When the (110) surface of NiAl (space group Pm-3m) (unreconstructed) is calculated with PBEsol (remark: not checked against measurements), the WF is 4.8 eV. In the lab, the (110) surface of NiAl (Pm-3m) shows a work function of 4.81 eV (CsCl structure (B2), (110) face, photoemission low-energy cutoff). When a (557) slab of Cu (space group Fm-3m) (off-cut from (111), not reconstructed) is calculated with RPBE on rescaled PBEsol geometries (remark: not checked against measurements), the WF is 4.4 eV. As measured, Cu (Fm-3m) has a work function of 4.6 eV (typical value). We ran optB88-vdW//rev-vdW-DF2 on the (201) surface of CoSi (space group P213) (outer planes as cut: Si/Co/Co/Co at depths of 0.0/0.2/0.3/0.8 Å) (remark: not checked against measurements) and found that its WF is 4.9 eV. Experimentally, CoSi (P213) has a work function of 4.87 eV (polycrystal). When the crystal surface cut parallel to the (3 3 -1) plane of RuAl intermetallic (space group Pm-3m) (off-axis (110), non-reconstructed, step termination of second-lowest PBEsol energy at midpoint μ, min. coordination 7 at Ru, Al deficiency of 0.5 atoms/period after accounting for bulk and terraces) is calculated with RPBE on rescaled PBEsol geometries (remark: not checked against measurements), the WF is 4.6 eV. We ran LDA on rescaled PBEsol geometries on a (401) slab of Al (space group Fm-3m) (off-cut from (100), not reconstructed) (remark: not checked against measurements) and found that its WF is 4.4 eV. As measured, Al (Fm-3m) has a work function of 4.1 eV (typical value). When the (301) surface of Pt2Si (space group I4/mmm) (outer planes as cut: Pt/Pt/Si/Pt at depths of 0.0/0.6/1.0/1.3 Å, axes: 4.0 × 4.0 × 6.0 Å) is calculated with rev-vdW-DF2 (remark: not checked against measurements), the WF is 5.1 eV. Experimentally, Pt2Si (I4/mmm) has a work function of 5.6 eV (approximate mid-value of reported values). When a (001) slab of platinum silicide (PtSi) (space group Pnma) (outer planes as cut: Si/Si/Pt/Pt at depths of 0.0/1.0/1.7/2.3 Å, axes: 5.7 × 3.6 × 6.0 Å) is calculated with rev-vdW-DF2 (remark: not checked against measurements), the WF is 5.0 eV. In the lab, PtSi (Pnma) shows a work function of 4.97 eV. We ran optB88-vdW//rev-vdW-DF2 on a (010) slab of titanium silicide (TiSi₂) (space group Fddd) (outer planes as cut: Si/Si/Ti/Si at depths of 0.0/0.6/1.4/2.1 Å, axes: 4.8 × 8.3 × 8.5 Å) (remark: not checked against measurements) and found that its WF is 4.6 eV. Measurements on TiSi2 (Fddd) find a work function of 4 eV (approximate mid-value of reported values).